Calculated properties

rhombohedral LiAlPCl (R3m, No. 160) by PET-OMAD-S (machine-learned potential) → V/N 21.6 Å3/atom
SiO2 (C2/c) by rigid-ion Morse (force field) (remark: doubtful: it relaxed to a cell whose proportions differ from the given one's by over 8%) → V/N 13.3 Å3/atom [measured: volume 17.22 Å³/atom (diffraction)]